Calculations on Ba4Sn3GeO12 (P1) with DFT-HSE06 yield a computed band gap of 4.06 eV.

Calculations on AlGa2HgY (F222) with WC yield a computed band gap of 0.00 eV.

Calculations on GeS2 (I-42d) (at 2 GPa) with GW (G₀W₀@PBE) yield a computed band gap of 3.62 eV. In experiments on GeS2 (phase not stated) at ambient pressure, the band gap is 3.4 eV.

With OFR2, we obtain for Ni2B (I4/mcm) (+2.4% uniaxial strain along [001], other dimensions held) a computed band gap of 0.00 eV. In experiments on unstrained Ni2B (I4/mcm), the band gap is 0 eV (metallic, no gap).

Calculations on NSe2O (P-1) (at 0.5 GPa) with PBEsol+D3(BJ) yield a computed band gap of 0.89 eV.

With DD-RSH-CAM, we obtain for BaMgBiH (P3m1) a computed band gap of 2.04 eV.

Calculations on 1T-SnSe2 (P-3m1) (+4.5% uniaxial strain along [11-20]) with revM11 yield a computed band gap of 4.96 eV. In experiments on unstrained SnSe2 (P-3m1), the band gap is 1.02 eV.

Calculations on V2SiMoC4 (P3m1) (-0.5% biaxial strain in the (0001) plane) with DFT-HSE06 yield a computed band gap of 0.00 eV.

Calculations on Cd3S2Te (I-4m2) with RS-DDH yield a computed band gap of 1.32 eV.

Calculations on Zn2Pb2Se3Te (Cm) with r²SCAN+rVV10 yield a computed band gap of 0.96 eV.

With DFT (LDA), we obtain for Ga2PSb (R3m) (+2.4% biaxial strain in the (0001) plane, other dimensions held) a computed band gap of 0.00 eV.

With DFT-HSE06, we obtain for Zn4Nb3Hf (I4/mmm) a computed band gap of 0.00 eV.

With DFT-HSE06, we obtain for AlCuRh2 (P4/mmm) (on the lattice of Ni2CuAl) a computed band gap of 0.00 eV.

Calculations on ZnLiCsO2 (I-4m2) with DFT (LDA) yield a computed band gap of 2.77 eV.

With DFT-HSE06, we obtain for Cs2AgAuTe2 (Amm2) a computed band gap of 0.17 eV.

With HSE12s, we obtain for InAg5Sr (I-4m2) a computed band gap of 0.00 eV.

Calculations on InGaSbP (P4/nmm) (on the lattice of InGaSbAs) with GAM yield a computed band gap of 0.00 eV.

Calculations on SnS2 (Fd-3m) (+3.6% shear strain between [001] and [110]) with HISS yield a computed band gap of 2.28 eV. When unstrained SnS2 (2H, P-3m1) is measured, the band gap is 2.2 eV (indirect).

Calculations on Al3CuTi2 (R-3m) (+2.25% biaxial strain in the (11-20) plane, other dimensions held) with DFT-HSE06 yield a computed band gap of 0.00 eV.

With DD-RSH-CAM, we obtain for AlAsO4 (P3121) (+0.75% biaxial strain in the (0001) plane) a computed band gap of 9.41 eV.

With DFT-HSE06, we obtain for Cd3HgSSe3 (Cm) a computed band gap of 1.09 eV.

With DFT-HSE06, we obtain for chalcopyrite CdGeAs2 (+1.2% shear strain between [001] and [110]) a computed band gap of 0.47 eV. Measurements on unstrained CdGeAs2 (I-42d) find a band gap of 0.53 eV.

Calculations on TaTi2ZrGe2 (P4mm) with DFT-HSE06 yield a computed band gap of 0.00 eV.

With r²SCANh, we obtain for Zn2Li2AsP (Cm) (-1.2% uniaxial strain along [100]) a computed band gap of 1.79 eV.